Simulation summary

At the DFT-r2SCAN level, BaRh3Sn2 in P6/mmm (-1% biaxial strain in the (11-20) plane) shows a unit-cell edge length a of 6.045 Å, a c-axis lattice parameter of 3.924 Å, a density ρ of 9.055 g/cm3, a mean nearest-neighbor separation of 2.768 Å, a d_min(Ba–first shell) of 3.471 Å and a longest Ba–neighbour distance in the first coordination sphere of 3.924 Å.
At the DFT-r2SCAN level, CdLi2Te2 in P2_1/m, no. 11 (external pressure of 1 GPa) shows a unit-cell edge length a of 4.479 Å, a lattice parameter b of 4.471 Å, a c-axis lattice parameter of 13.03 Å, a density ρ of 4.859 g/cm3, a mean nearest-neighbor separation of 2.807 Å and a d_min(Te–first shell) of 2.758 Å.
At the DFT-r2SCAN level, InGa6As3Sb4 in R3m (-3% biaxial strain in the (0001) plane) shows a unit-cell edge length a of 4.117 Å, a c-axis lattice parameter of 74.03 Å, a density ρ of 5.706 g/cm3, a mean nearest-neighbor separation of 2.534 Å, a d_min(Ga–first shell) of 2.449 Å and a longest Ga–neighbour distance in the first coordination sphere of 2.659 Å.
At the DFT-r2SCAN level, Pt4Ta3 in I4/mmm, no. 139 shows a unit-cell edge length a of 3.368 Å, a c-axis lattice parameter of 20.39 Å, a density ρ of 19.00 g/cm3 and a mean nearest-neighbor separation of 2.720 Å.
At the DFT-HSE06 level, AgZnGaS3 in Cm shows a unit-cell edge length a of 12.98 Å, a lattice parameter b of 3.817 Å, a c-axis lattice parameter of 5.686 Å, a density ρ of 4.444 g/cm3, a mean nearest-neighbor separation of 2.323 Å and a cell angle beta (conventional cell) of 115.9 degrees.
At the DFT-r2SCAN level, AsAuZn in F-43m, no. 216 shows a unit-cell edge length a of 6.128 Å, a density ρ of 9.735 g/cm3 and a mean nearest-neighbor separation of 2.654 Å.
At the DFT-r2SCAN level, Sr4BiBr5 in C2/m shows a unit-cell edge length a of 19.69 Å, a lattice parameter b of 4.679 Å, a c-axis lattice parameter of 8.983 Å, a density ρ of 4.073 g/cm3, a mean nearest-neighbor separation of 3.135 Å and a cell angle beta (conventional cell) of 109.1 degrees.
At the DFT-HSE06 level, Li6TaBiO8 in Fmm2 (-3% uniaxial strain along [010]) shows a unit-cell edge length a of 12.00 Å, a lattice parameter b of 11.78 Å, a c-axis lattice parameter of 8.675 Å, a density ρ of 6.062 g/cm3, a mean nearest-neighbor separation of 1.971 Å and a d_min(Bi–first shell) of 1.996 Å.
At the DFT-HSE06 level, ordered Cd0.6Hg0.2Zn0.2S in R3m, no. 160 shows a unit-cell edge length a of 4.099 Å, a c-axis lattice parameter of 50.50 Å, a density ρ of 5.176 g/cm3 and a mean nearest-neighbor separation of 2.489 Å.
According to DFT-r2SCAN, Au2Se4SiZn in Pmn2_1, no. 31 ([001] axis strained uniaxially by -2%) has a unit-cell edge length a of 7.835 Å, a lattice parameter b of 7.524 Å, a c-axis lattice parameter of 6.600 Å, a density ρ of 6.857 g/cm3, a mean nearest-neighbor separation of 2.359 Å and a d_min(Zn–first shell) of 2.434 Å.
At the DFT-HSE06 level, ordered K2LiAl0.5Ga0.5P2 in I222, no. 23 shows a unit-cell edge length a of 6.127 Å, a lattice parameter b of 6.129 Å, a c-axis lattice parameter of 14.78 Å, a density ρ of 2.339 g/cm3, a mean nearest-neighbor separation of 2.740 Å and a d_min(Ga–first shell) of 2.438 Å.
At the r²SCAN+D3(BJ) level, C10H12N2O4 in P-1, no. 2 shows a unit-cell edge length a of 4.880 Å, a lattice parameter b of 6.258 Å, a density ρ of 1.556 g/cm3 and a mean nearest-neighbor separation of 1.132 Å. In experiments on C10H12N2O4 (P-1), a = 4.954, b = 6.419, c = 8.418 Å (single crystal, 294 K, single-crystal X-ray diffraction, on the paper's own axes).
According to HSE06+D3, C2H18CdN2O12S2 in P-1 (+1.6% biaxial strain in the (001) plane) has a unit-cell edge length a of 6.976 Å, a lattice parameter b of 7.335 Å, a c-axis lattice parameter of 7.299 Å, a density ρ of 2.179 g/cm3, a mean nearest-neighbor separation of 1.176 Å and a d_min(O–first shell) of 0.980 Å. When C2H18CdN2O12S2 (P-1) is measured, a = 6.911, b = 7.306, c = 7.363 Å (single crystal, 293 K, single-crystal X-ray diffraction, on the paper's own axes).
At the DFT-PBEsol level, Hg2SeTe in R3m shows a unit-cell edge length a of 4.481 Å, a c-axis lattice parameter of 43.84 Å, a density ρ of 7.941 g/cm3 and a mean nearest-neighbor separation of 2.715 Å.
According to DFT-r2SCAN, calcium titanate-type magnesium aluminate ((001) in-plane biaxial strain of +3.6%) has a unit-cell edge length a of 2.870 Å, a lattice parameter b of 9.488 Å, a c-axis lattice parameter of 9.205 Å, a density ρ of 3.769 g/cm3, a mean nearest-neighbor separation of 1.913 Å and a d_min(Al–first shell) of 1.834 Å. In the lab, MgAl2O4 (Cmcm) shows a = 2.79, b = 9.213, c = 9.397 Å (single crystal, single-crystal X-ray diffraction, on the paper's own axes). In the lab, unstrained MgAl2O4 (spinel, Fd-3m) shows a density of 3.58 g/cm³ (transparent ceramic).
According to DFT-r2SCAN, La3Pd4Zn4 in Immm, no. 71 has a unit-cell edge length a of 4.203 Å, a lattice parameter b of 7.427 Å, a c-axis lattice parameter of 14.43 Å, a density ρ of 8.143 g/cm3 and a mean nearest-neighbor separation of 2.735 Å. In the lab, it shows a = 14.407, b = 7.436, c = 4.195 Å (single crystal, single-crystal X-ray diffraction, on the paper's own axes).